## Cu2BeGeS4 (I-42m)
HSE06 hybrid DFT results
theoretical minimum vertical gap between the valence and conduction bands: 1.60 eV

## NbBr2 (C2/m)
HSE06 hybrid DFT results
theoretical minimum vertical gap between the valence and conduction bands: 1.35 eV

## CaZnTeSe (R3m)
HSE06 hybrid DFT results
theoretical minimum vertical gap between the valence and conduction bands: 2.42 eV
theoretical Eg (with SOC): 2.11 eV

## Sm3GaO6 (Cmc21)
HSE06 hybrid DFT results
remark: 4f levels left out
theoretical minimum vertical gap between the valence and conduction bands: 5.50 eV

## LiNdGeO4 (Pbcn)
HSE06 hybrid DFT results
remark: 4f levels left out
theoretical minimum vertical gap between the valence and conduction bands: 6.10 eV
theoretical Eg (with SOC): 6.10 eV

## La2B4O9 (P-1)
r2SCAN meta-GGA results
theoretical minimum vertical gap between the valence and conduction bands: 5.31 eV

## scheelite-type ZrGeO4
HSE06 hybrid DFT results
theoretical minimum vertical gap between the valence and conduction bands: 5.96 eV
theoretical Eg (with SOC): 5.80 eV

## ScGaO3 (P63cm)
HSE06 hybrid DFT results
theoretical minimum vertical gap between the valence and conduction bands: 5.11 eV

## ordered InSb0.5P0.5 (P-4m2)
HSE06 hybrid DFT results
theoretical minimum vertical gap between the valence and conduction bands: 0.35 eV
theoretical Eg (with SOC): 0.16 eV
density: 5.27 g cm⁻³
decomposition energy ΔEd (compound minus competing phases): 56 meV per atom

## tetragonal PbTiO3 (P4mm)
HSEsol results
theoretical minimum vertical gap between the valence and conduction bands: 3.92 eV
theoretical Eg (with SOC): 2.90 eV
density: 7.95 g cm⁻³
decomposition energy ΔEd (compound minus competing phases): -19 meV per atom
experiment: density 7.9 g/cm³ (single crystal)

## SrAlSiH (P3m1)
HSE06 hybrid DFT results
theoretical minimum vertical gap between the valence and conduction bands: 1.73 eV

## LuTa7O19 (P-6c2)
HSE06 hybrid DFT results
theoretical minimum vertical gap between the valence and conduction bands: 4.89 eV
theoretical Eg (with SOC): 4.67 eV
density: 8.78 g cm⁻³
decomposition energy ΔEd (compound minus competing phases): 4 meV per atom

## Ce2ZrO6 (P-3m1)
HSE06 hybrid DFT results
theoretical minimum vertical gap between the valence and conduction bands: 3.42 eV

## cotunnite-type PbBr2
HSE06 hybrid DFT results
theoretical minimum vertical gap between the valence and conduction bands: 4.17 eV
theoretical Eg (with SOC): 3.41 eV
experiment: band gap 4.1 eV (8 K, two-photon excitation spectroscopy), optical gap 3.93 eV (8 K, two-photon excitation spectroscopy)

## TiGe2O6 (P42/mnm)
HSE06 hybrid DFT results
theoretical minimum vertical gap between the valence and conduction bands: 3.27 eV
theoretical Eg (with SOC): 3.27 eV

## BaCdP (C2/m)
HSE06 hybrid DFT results
theoretical minimum vertical gap between the valence and conduction bands: 1.15 eV

## Li2SiOS2 (Cmc21)
HSE06 hybrid DFT results
theoretical minimum vertical gap between the valence and conduction bands: 4.70 eV
density: 1.96 g cm⁻³
decomposition energy ΔEd (compound minus competing phases): 46 meV per atom

## Ba3PbO4 (Pmn21)
HSE06 hybrid DFT results
theoretical minimum vertical gap between the valence and conduction bands: 3.83 eV

## Ca3Ga2P4 (C2/c)
HSE06 hybrid DFT results
theoretical minimum vertical gap between the valence and conduction bands: 1.76 eV

## RbLuSe2 (R-3m)
HSE06 hybrid DFT results
theoretical minimum vertical gap between the valence and conduction bands: 3.54 eV
theoretical Eg (with SOC): 2.65 eV

## ZnInAsSe (R3m)
HSE06 hybrid DFT results
theoretical minimum vertical gap between the valence and conduction bands: 1.02 eV
theoretical Eg (with SOC): 0.89 eV

## CaY2Te4 (P2/m)
r2SCANh results
theoretical minimum vertical gap between the valence and conduction bands: 1.44 eV
theoretical Eg (with SOC): 1.15 eV
density: 4.96 g cm⁻³
decomposition energy ΔEd (compound minus competing phases): 11 meV per atom

## Ga2Te3 (Cc)
HSE06+D3 results
theoretical minimum vertical gap between the valence and conduction bands: 1.41 eV
theoretical Eg (with SOC): 1.07 eV
density: 5.85 g cm⁻³
decomposition energy ΔEd (compound minus competing phases): -9 meV per atom
experiment: Ga2Te3 (F-43m): band gap 1.1 eV (298 K); Ga2Te3 (α, F-43m): density 5.57 g/cm³ (300 K)

## murdochite-type Ni6MnO8
HSE06 hybrid DFT results
theoretical minimum vertical gap between the valence and conduction bands: 3.67 eV

## Cd2ZnSe2S (Cmc21)
HSE06 hybrid DFT results
theoretical minimum vertical gap between the valence and conduction bands: 2.03 eV

## CaPdF6 (R-3)
HSE06 hybrid DFT results
theoretical minimum vertical gap between the valence and conduction bands: 4.52 eV

## CuCd2GaS4 (I-42m)
r2SCAN meta-GGA results
theoretical minimum vertical gap between the valence and conduction bands: 0.98 eV

## SrAl2Te4 (I422)
HSE06 hybrid DFT results
theoretical minimum vertical gap between the valence and conduction bands: 2.32 eV
theoretical Eg (with SOC): 1.93 eV

## Na6MnTe4 (P63mc)
HSE06 hybrid DFT results
theoretical minimum vertical gap between the valence and conduction bands: 2.60 eV

## Rb3GeSe3 (C2/c)
r2SCAN+rVV10 results
theoretical minimum vertical gap between the valence and conduction bands: 2.19 eV

## C2N2SeS2 (Pnma)
HSE06 hybrid DFT results
theoretical minimum vertical gap between the valence and conduction bands: 3.40 eV
theoretical Eg (with SOC): 3.14 eV

## K2PbO3 (Cmc21)
HSE06 hybrid DFT results
theoretical minimum vertical gap between the valence and conduction bands: 2.75 eV